First-principles data

Calculations on hexagonal FeInO₃ (at a pressure of 12 GPa) with MACE-MPA-0 (machine-learned potential) (remark: not the ground state) yield a volume of 11.5 Å³/atom. When FeInO3 (P63/mmc) at ambient pressure is measured, the volume is 11.67 Å³/atom (296 K, diffraction).